DFT results

Formula & Space group & System & Theory & Result & experiment \\
\hline
Mn$_5$RhPd$_2$ & I4/mmm & - & r2SCAN & total magnetic moment per atom 1.71 μB/atom & - \\
MnFeCr$_2$O$_8$ & Pmma & - & r2SCAN+U & volume 12.5 Å3/atom & - \\
SrPtAl$_3$ & I4mm & - & r2SCAN+rVV10 & total magnetic moment per atom 0.00 μB/atom & - \\
SrMnHf$_2$O$_6$ & Pmc2$_1$ & - & r2SCAN+U & density ρ 7.55 g/cm^3; E$_{hull}$ (compound itself excluded from the hull) 46 meV atom⁻¹ & - \\
ThMn$_2$Ge$_2$ & I4/mmm & - & r2SCAN & density ρ 8.58 g/cm^3; cohesive energy (E$_{coh}$) 4.63 eV per atom; density of states at the Fermi level 0.265 per eV per atom & - \\
Ni2ZnSe & I4/mmm & - & r2SCAN & shear modulus 21 GPa; Young's modulus of elasticity 59 GPa & - \\
LiNbIrIn & F-43m & - & r2SCAN & total magnetic moment per atom 0.00 μB/atom & - \\
tetragonal LaOF & - & - & r2SCAN0 & total magnetic moment per atom 0.00 μB/atom & - \\
PbNb$_2$S$_3$ & P$\bar{6}$m2 & - & PBE & density ρ 6.73 g/cm^3; E$_{hull}$ (compound itself excluded from the hull) 15 meV atom⁻¹; cohesive energy (E$_{coh}$) 5.31 eV per atom; density of states at the Fermi level 0.23 per eV per atom & - \\
ScGe & Cmcm & - & r2SCAN & volume 19.1 Å3/atom & - \\
NaCuCl$_2$ & R$\bar{3}$m & - & PBE & shear modulus 3.4 GPa; Young's modulus of elasticity 9 GPa & - \\
PtBr2 & C2/m & - & HSE06 & calculated minimum direct band gap 2.25 eV & - \\
KAgF$_3$ & I4/mcm & - & r2SCAN & density ρ 4.20 g/cm^3; E$_{hull}$ (compound itself excluded from the hull) 6 meV atom⁻¹; cohesive energy (E$_{coh}$) 3.31 eV per atom; density of states at the Fermi level 0.23 per eV per atom & - \\
AgInTe2 & I-42d & - & PBEsol & density ρ 6.01 g/cm^3 & density 6.12 g/cm³ (chalcopyrite, X-ray) \\
Li$_2$Ag$_2$Bi$_2$NiO$_8$ & P2/m & - & r2SCAN+U & volume 15.1 Å3/atom & - \\
LiBr·H$_2$O & P2 & - & r2SCAN+D4 & volume 13.1 Å3/atom & LiH2BrO (Cmcm): volume 12.80 Å³/atom (diffraction) \\
Cd(OH)2 & Pna21 & - & r2SCAN+D4 & formation energy -1.16 eV per atom & Cd(OH)2 (C6, P-3m1): formation enthalpy -557.4 kJ/mol (298 K) \\
U$_2$Os$_2$Ir & Cmcm & - & r2SCAN & volume 17.3 Å3/atom & - \\
Tl$_2$Pt$_3$Se$_4$ & Fmmm & - & HSE06 & calculated minimum direct band gap 1.21 eV; calculated E$_{gap}$ with SO coupling 0.70 eV & - \\
HoNbBS & P63mc & - & PBE & density ρ 7.49 g/cm^3; E$_{hull}$ (compound itself excluded from the hull) 473 meV atom⁻¹; density of states at the Fermi level 0.52 per eV per atom & - \\
NiF$_3$ & R$\bar{3}$ & start: HSE06 & DFT (HSE06) & HSE06 starting-point band gap for G0W0 2.41 eV & - \\
Li4BaS3 & I-42m & - & HSE06 & calculated E$_{gap}$ 3.01 eV & - \\
K2CrCl4 & P21/c & - & r2SCAN+rVV10 & volume 26.7 Å3/atom & - \\
Ca$_3$Sc$_2$Si$_3$O$_{12}$ garnet & - & - & r2SCAN & r2SCAN high-frequency relative permittivity 3.33 & - \\